PET-OMat-S (machine-learned potential) run on tetragonal Cu3InY2 in P4mm finished: B0 = 70 GPa
GGA-PBEsol run on monoclinic AsS2Y in Cm finished: B0 = 35 GPa
GGA-PBEsol run on orthorhombic AgCuF8Sr2 in Fmmm finished: B0 = 66 GPa
MACE-MPA-0 (machine-learned potential) run on CsAg2CeCl6 in R3 finished: B0 = 19 GPa
PET-OMAD-S (machine-learned potential) run on ZrInAl2 in P4/mmm finished: B0 = 96 GPa
GGA-PBEsol run on rhombohedral CoF6Na in R-3 finished: B0 = 10 GPa
r2SCAN meta-GGA run on monoclinic O6Ta2Zn in C2 finished: B0 = 116 GPa
GGA-PBEsol run on monoclinic CrFeMn2Ti2 in C2/m finished: B0 = 210 GPa
MACE-MPA-0 (machine-learned potential) run on rhombohedral HfO3Zn in R3c (remark: doubtful) finished: B0 = 187 GPa
PET-OMat-S (machine-learned potential) run on trigonal Al4N3P in P3m1 finished: B0 = 142 GPa
GGA-PBEsol run on orthorhombic Al6AsP5 in Pmm2 finished: B0 = 84 GPa
rVV10 run on trigonal S3SeTiW in P3m1 finished: B0 = 52 GPa
HSEsol run on PtNi2Si4 in R-3m finished: B0 = 195 GPa
GGA-PBEsol run on rhombohedral Mn2Nb5 in R-3m finished: B0 = 205 GPa
GGA-PBEsol run on tetragonal Al2BLaOs2 in P4/mmm finished: B0 = 161 GPa
rev-vdW-DF2 run on rhombohedral ordered GaTe0.5Se0.5 in R3m finished: B0 = 27 GPa
GGA-PBEsol run on cubic AlCu4Y in F-43m finished: B0 = 124 GPa
PET-OMAD-S (machine-learned potential) run on cubic GeHfLiRh in F-43m finished: B0 = 144 GPa
PET-OMat-S (machine-learned potential) run on orthorhombic Al6NbPt3Ta2 in Cmmm finished: B0 = 161 GPa
PET-OMAD-S (machine-learned potential) run on tetragonal InNSc2Y in P4/mmm finished: B0 = 101 GPa
GGA-PBEsol run on trigonal BaSi2 finished: B0 = 57 GPa [experiment: BaSi2 (Pnma): bulk modulus = 27.94 GPa (powder, high-pressure X-ray diffraction)]
MACE-MPA-0 (machine-learned potential) run on hexagonal ordered BaZnGe0.5Sn0.5 in P-6m2 finished: B0 = 39 GPa
GGA-PBEsol run on monoclinic Au2InPd2 in C2/m finished: B0 = 165 GPa
BEEF-vdW run on rhombohedral AuO2Sc in R-3m finished: B0 = 129 GPa
PET-OMAD-S (machine-learned potential) run on orthorhombic Ag2CdHfSe2Te2 in Fmm2 finished: B0 = 48 GPa
GGA-PBEsol run on Cs2Li4BiSb in Pmm2 finished: B0 = 16 GPa
PET-OMAD-S (machine-learned potential) run on WTiSi2 in P4mm finished: B0 = 181 GPa
HSE06 hybrid DFT run on orthorhombic Cd3Cu in Pmm2 finished: B0 = 67 GPa
SevenNet-0 (machine-learned potential) run on trigonal Au3RbS2 in P-3m1 finished: B0 = 9 GPa
GGA-PBEsol run on RhScAl2S6 in R-3 finished: B0 = 81 GPa
PET-OMat-S (machine-learned potential) run on orthorhombic Ca2O3Zn in Cmc2_1 finished: B0 = 90 GPa
SevenNet-l3i5 (machine-learned potential) run on monoclinic B4NbTi3 in Cm finished: B0 = 210 GPa